Calculated properties

DFT-LDA predicts that LiTe2V (P63/mmc, #194) (+1% biaxial strain parallel to (0001)) (remark: without LO-TO splitting) has a highest zone-center phonon of 341 cm⁻¹.
PET-OMAD-S+D3(BJ) (machine-learned potential) gives BaClPSr (P3m1, #156) (remark: without LO-TO splitting) a highest zone-center phonon of 252 cm⁻¹.
r2SCAN meta-GGA predicts that Ir2SbAsSe2 (P21) (-2.25% uniaxial strain along [001]) (remark: without LO-TO splitting) has a highest zone-center phonon of 269 cm⁻¹.
MACE-MPA-0 (machine-learned potential) predicts that BBa2O6Ru (Fm-3m, #225) (remark: not the ground state; without LO-TO splitting) has a highest zone-center phonon of 566 cm⁻¹.
DFT (PBEsol) predicts that CNNbTi (Pmm2, #25) (remark: without LO-TO splitting) has a highest zone-center phonon of 601 cm⁻¹.
SevenNet-0 (machine-learned potential) gives CdHgIn2F10 (P-1) (remark: without LO-TO splitting) a highest zone-center phonon of 511 cm⁻¹.
DFT (PBEsol) gives MgZn5O6 (P-3m1) (+1% uniaxial strain along [0001]) (remark: without LO-TO splitting) a highest zone-center phonon of 590 cm⁻¹.
r2SCAN meta-GGA gives rhombohedral barium bismuthate (+1.6% axial strain along [0001] at fixed cross-section) (remark: without LO-TO splitting) a highest zone-center phonon of 505 cm⁻¹. When unstrained BaBiO3 (breathing-distorted perovskite, C2/m) is measured, the highest zone-centre phonon is 565 cm⁻¹ (Raman scattering).
r2SCAN meta-GGA predicts that ordered AlP0.8Sb0.2 (R3m, #160) (using the Al5As4Sb cell parameters) (remark: without LO-TO splitting) has a highest zone-center phonon of 431 cm⁻¹.
DFT (PBEsol) predicts that AgKTe (P-6m2, #187) (remark: without LO-TO splitting) has a highest zone-center phonon of 153 cm⁻¹.
PET-OMat-S (machine-learned potential) gives Cu3Rh2 (I4/mmm, #139) (remark: without LO-TO splitting) a highest zone-center phonon of 242 cm⁻¹.
DFT (PBEsol) gives CuGaGe (F-43m, #216) (remark: without LO-TO splitting) a highest zone-center phonon of 190 cm⁻¹.
DFT (PBEsol) predicts that zinc-blende GaSb (F-43m) (+6.75% shear strain between [110] and [001]) (remark: without LO-TO splitting) has a highest zone-center phonon of 222 cm⁻¹. When GaSb (F-43m) is measured, the highest zone-centre phonon is 226 cm⁻¹ (by Raman scattering, on a bulk sample).
DFT (PBEsol) gives MgZnO2 (Cmmm) (at 4.5 GPa) (remark: without LO-TO splitting) a highest zone-center phonon of 634 cm⁻¹.
HSE12s gives Al3CuNi2 (P-3m1, #164) (remark: without LO-TO splitting) a highest zone-center phonon of 341 cm⁻¹.
MACE-MPA-0 (machine-learned potential) gives L12 Pt3Ag (Pm-3m) (remark: without LO-TO splitting) a highest zone-center phonon of 177 cm⁻¹.
HSE06 hybrid DFT gives NbRuTa2 (P4/mmm, #123) (-2.25% biaxial strain parallel to (100)) (remark: without LO-TO splitting) a highest zone-center phonon of 271 cm⁻¹.
CHGNet 0.3.0+D3(BJ) (machine-learned potential) predicts that boron nitride (F-43m, #216) (+4.5% shear, axes [110] and [001]) (remark: without LO-TO splitting) has a highest zone-center phonon of 818 cm⁻¹. In experiments on unstrained BN (F-43m), the highest zone-centre phonon is 1054 cm⁻¹.
DFT (PBEsol) gives CdMg4O6Zn (P-3m1, #164) (uniaxially strained by -1.6% along [0001]) (remark: without LO-TO splitting) a highest zone-center phonon of 646 cm⁻¹.
HSE06 hybrid DFT predicts that O8Pb3Ta2 (R-3m, #166) (remark: without LO-TO splitting) has a highest zone-center phonon of 903 cm⁻¹.
HSE06 hybrid DFT predicts that Cu2Se2Sr (P-3m1, #164) (remark: without LO-TO splitting) has a highest zone-center phonon of 183 cm⁻¹.
MACE-MPA-0 (machine-learned potential) gives CScZr3 (Pm-3m, #221) (remark: without LO-TO splitting) a highest zone-center phonon of 370 cm⁻¹.
DFT (PBEsol) predicts that As2BaCoNi (I-4m2, #119) (using the BaCoNiP2 cell parameters) (remark: without LO-TO splitting) has a highest zone-center phonon of 300 cm⁻¹.
HSE06 hybrid DFT gives TiRh7 (Fm-3m) (+3% biaxial strain in the (001) plane, other dimensions held) (remark: without LO-TO splitting) a highest zone-center phonon of 227 cm⁻¹.